DFT results

AcKTe2 [R-3m] by r2SCAN+rVV10 => V/N 40.8 Å^3/atom
ThYH4 [P4/mmm] by r2SCAN+rVV10 => V/N 12.6 Å^3/atom
ZrCdKF7 [Cmcm] by DFT (r2SCAN) => V/N 15.8 Å^3/atom
3R-Ta2CS2 [R-3m] by r2SCAN+rVV10 => V/N 15.9 Å^3/atom
sulvanite-type copper tantalum sulfide [P-43m] by r2SCAN+rVV10 => V/N 20.2 Å^3/atom
CsAs4O6Cl [P6/mmm] by vdW-DF3-opt2 => V/N 19.1 Å^3/atom
Nb4Li3KO8 [P-3m1] by DFT (r2SCAN) => V/N 10.3 Å^3/atom
GaKH2 [P3_121] by DFT (r2SCAN) => V/N 18.2 Å^3/atom
Co2BaGe2 [I4/mmm] by DFT (r2SCAN) => V/N 20.2 Å^3/atom
Ni2Th2I [P-6m2] by r2SCAN+rVV10 => V/N 25.1 Å^3/atom
Al2MgSe2S2 [R-3m] by r2SCAN+rVV10 => V/N 19.6 Å^3/atom
Na2MgPb [P63/mmc] by DFT (r2SCAN) => V/N 28.4 Å^3/atom [lab value: volume = 28.75 Å³/atom (293 K, diffraction)]
ZrAg2Cs2Te4 [C222] by r2SCAN+rVV10 => V/N 36.2 Å^3/atom [lab value: volume = 35.74 Å³/atom (diffraction)]
Ir4AcB4 [P4_2/n] by DFT (r2SCAN) => V/N 13.4 Å^3/atom
Cu2ZrSi [Fm-3m] by DFT (PBE) => V/N 14.7 Å^3/atom
HfTlSe2 [P-3m1] by r2SCAN+rVV10 => V/N 25.4 Å^3/atom
BaSiO3 [R-3m] by DFT (r2SCAN) => V/N 11.8 Å^3/atom
Rh2SmB2C [I4/mmm] by DFT (r2SCAN) => V/N 12.5 Å^3/atom
lithium metagermanate [C2/m] by PBE0 => V/N 8.3 Å^3/atom [lab value: Li2GeO3 (Cmc21): volume = 10.66 Å³/atom (diffraction)]
Ga5CoSc [P4/mmm] by DFT (r2SCAN) => V/N 15.8 Å^3/atom
scandium oxyiodide [C2/m] by HSE06+D3 => V/N 21.3 Å^3/atom
zirconyl sulfate [C2/c] by DFT (r2SCAN) => V/N 13.8 Å^3/atom
SrTiO3 [R-3c] by r2SCAN+rVV10 => V/N 11.8 Å^3/atom [lab value: SrTiO3 (Pm-3m): volume = 11.91 Å³/atom (diffraction)]
antiperovskite InLu3N [Pm-3m] by r2SCAN+rVV10 => V/N 19.9 Å^3/atom [lab value: volume = 20.39 Å³/atom (diffraction)]